[DFT-HSE06] Ti4IrZn3 (P4/mmm): energy of formation = -0.4 eV/atom
[SevenNet-0 (machine-learned potential)] V2NiPt2Pd (Pmm2) (remark: doubtful: it relaxed to a cell whose proportions differ from the given one's by over 8%): transverse speed of sound in a polycrystal = 1.901 km/s, elastic Debye temperature = 267.1 K
[DFT-PBEsol] wurtzite beryllium sulphide: shear modulus (Hill average) = 64.96 GPa, Young's modulus (Hill average) = 159.2 GPa, elastic constant C11 = 190.0 GPa, elastic constant C12 = 57.04 GPa, elastic constant C13 = 39.06 GPa, elastic constant C33 = 220.1 GPa
[DFT-HSE06] α-SnS (Pnma), -3% biaxial strain in the (001) plane: calculated smallest direct gap = 1.553 eV, energy relative to the unstrained cell = 5.853 meV/atom, mean in-plane stress, positive in tension = -1.289 GPa; vs experiment: unstrained SnS (alpha-SnS, orthorhombic Pnma): smallest direct gap 1.3 eV (single crystal, 300 K, spectroscopic ellipsometry)